DFT results

crystal; space group; system; functional; volume [Å³/atom]; lab value
Ir3Ru2; I4/mmm; -; r2SCAN; 14; -
AgCuNiO2; Pnma; -; PBE+U; 13; -
BrO2U; Cmcm; ε_[100] = +1.6%, uniaxial; MACE-MPA-0+D3(BJ) (machine-learned potential); 21; unstrained BrO2U (Cmcm): volume 20.63 Å³/atom (diffraction)
ordered MgSb0.5P1.5; Cmc21; -; r2SCAN; 25; -
ordered Mg0.5Cd0.5Cu2O3; Pmm2; -; PBEsol; 11; -
CrB-type VB; Cmcm; -1.5% uniaxial strain along [100]; r2SCAN; 9; unstrained VB (Cmcm): volume 9.16 Å³/atom (295 K, diffraction)
Co2Ge2W; I4/mmm; -; PET-OMat-S (machine-learned potential); 14; -
ordered In0.25Ga0.25Al0.5P; R3m; -; GFN1-xTB (tight binding); 23; -